How well do first-principles methods describe layered LiNbO2?

Lattice constant a. Calculations give 2.919 Å with PBE, 2.903 Å with r²SCAN, 2.889 Å with HSE06 and 2.891 Å with PBEsol. In the lab it is 2.9 Å (experimental value quoted from earlier work), 2.906 Å (hexagonal, X-ray powder diffraction) and 2.921 Å (diffraction).

Lattice constant c. Calculations give 10.39 Å with PBEsol, 10.52 Å with PBE, 10.41 Å with HSE06 and 10.42 Å with r²SCAN. Measurements give 10.459 Å (diffraction), 10.46 Å (experimental value quoted from earlier work) and 10.447 Å (hexagonal, X-ray powder diffraction).

Volume. Calculations give 10.15 Å³/atom with MACE-MPA-0 (machine-learned potential), 9.45 Å³/atom with r²SCAN+D4, 9.85 Å³/atom with MACE-MPA-0+D3(BJ) (machine-learned potential), 9.139 Å³/atom with LDA, 9.402 Å³/atom with PBEsol, 9.51 Å³/atom with AFQMC on the volume (with the RPA's size correction and r²SCAN's curve), 9.54 Å³/atom with the RPA on the volume (on PBEsol's orbitals), 9.426 Å³/atom with r²SCAN+D3(BJ)-ATM, 9.902 Å³/atom with SevenNet-l3i5 (machine-learned potential), 9.326 Å³/atom with SOGGA, 9.52 Å³/atom with r²SCAN, 9.373 Å³/atom with PET-MAD-S 1.6+D3(BJ) (machine-learned potential), 9.42 Å³/atom with HSE06 and 9.705 Å³/atom with PBE. Measurements give 9.66 Å³/atom (diffraction).